Calculated properties

triclinic Bi3VO7 (P-1) / r²SCAN / bulk modulus B0: 36 GPa
GaS (R-3m) / r²SCAN+rVV10 / computed electronic band gap: 1.94 eV [experimental value: GaS (3-layer polytype, R-3m): band gap = 2.55 eV (film, room-temperature photoluminescence)]
monoclinic NiVO4 (C2/c) / r²SCAN+U / computed electronic band gap: 0.51 eV
orthorhombic La4Zn2O (Pbam) / r²SCAN / computed electronic band gap: 0.00 eV
LiScF4 (Pbcn), (010) surface / r²SCAN / E_vac − E_VBM: 9.35 eV
triclinic Ag2CdSnTe3S (P1), light: lamp, lifetime: 1, gap: HSE06, bands: semilocal / a photovoltaic cell's simulation (drift-diffusion, with HSE06's gap and AMSET on r²SCAN's bands) / photovoltaic efficiency η under lamplight: 0.6 % / open-circuit voltage under lamp illumination: 0.04 V / Jsc/Pin under the lamp: 471 mA/W / fill factor (FF) under the lamp: 30 %
hexagonal Mn3N (P6_322) / r²SCAN / V/N: 11.8 A^3/atom
tetragonal ordered Hg0.75Cd0.25S (I-42m) / AFQMC on cohesion (against r²SCAN+rVV10) / AFQMC correction to E_coh: -0.10 eV per atom
rhombohedral Sb4Te2S (R-3m) / HSE06 / net magnetization: 0.00 Bohr magnetons per atom
hexagonal Hf3Ti2Ga3 (P6_3/mcm) / r²SCAN / crystallographic density Dx: 9.65 g/cm^3 / signed distance to the hull of all other phases (positive above): -48 meV per atom / cohesive energy Ec: 5.21 eV per atom / density of states at the Fermi level: 0.55 per eV per atom
aragonite-type SrCO3 / r²SCAN / V/N: 12.9 A^3/atom [experimental value: volume = 12.76 Å³/atom (diffraction)]
CuGaSnS4 (I-4) / r²SCAN+rVV10 / ΔHf: -0.59 eV per atom
Y3NiAlSe7 (P63), double counting: following, bands: pbesol, kelvin: 600 / PBEsol+DMFT at 600 K, paramagnetic / Eg (DMFT, paramagnetic): 2.17 eV / maximum persistent local moment μ_loc (one Cartesian component, paramagnetic DMFT): 1.77 μB / largest DMFT instantaneous local moment m_inst along the spin quantisation axis: 1.85 μB
TiGeSb (P4/nmm), (001) surface / r²SCAN / work function Φ: 4.73 eV
Heusler Co2NbAl (Fm-3m) / r²SCAN+rVV10 / ΔHf: -0.46 eV per atom
orthorhombic ErMnSi (Pnma) / r²SCAN (remark: 4f moments left out) / maximum atomic magnetic moment μ_max: 3.56 μB / saturation magnetisation μ_0M_s: 0.00 T / Fermi-level spin polarization magnitude: 0.00 % / min(E_non-FM) − EFM: -129 meV per magnetic atom
L10 NiZn / r²SCAN / crystallographic density Dx: 8.91 g/cm^3 / signed distance to the hull of all other phases (positive above): -51 meV per atom / cohesive energy Ec: 3.32 eV per atom / density of states at the Fermi level: 0.27 per eV per atom
Ti5CuSb2 (I4/mcm) / PBEsol+DMFT at 600 K with a fixed double counting, paramagnetic / Eg (DMFT, paramagnetic): 0.0 eV / effective mass enhancement from dynamical mean-field theory: 1.30 / DMFT Sommerfeld coefficient per mole of formula units: 26.4 mJ/(mol K²) / largest DMFT instantaneous local moment m_inst along the spin quantisation axis: 1.71 μB / maximum persistent local moment μ_loc (one Cartesian component, paramagnetic DMFT): 0.30 μB
orthorhombic Ba2Sc2O5 (Ima2) / r²SCANh / net magnetization: 0.00 Bohr magnetons per atom
orthorhombic ErNiRu (Imma) / r²SCAN / crystallographic density Dx: 11.34 g/cm^3 / signed distance to the hull of all other phases (positive above): 3 meV per atom / density of states at the Fermi level: 0.85 per eV per atom
orthorhombic MgGa2GeN4 (Pmn2_1) / r²SCAN+rVV10 / crystallographic density Dx: 5.29 g/cm^3 / signed distance to the hull of all other phases (positive above): 4 meV per atom / cohesive energy Ec: 4.64 eV per atom
Tl8S3I2 (C2/m), (221) surface / r²SCAN+rVV10 / surface energy per unit area: 0.24 J m-2
Al7BN8 (Cm) / diffusion Monte Carlo on cohesion (with LDA's fixed nodes) / DMC cohesive energy: 5.83 eV per atom
tetragonal CaSnSe2 (P4/mmm) / r²SCAN+rVV10 / bulk modulus B0: 55 GPa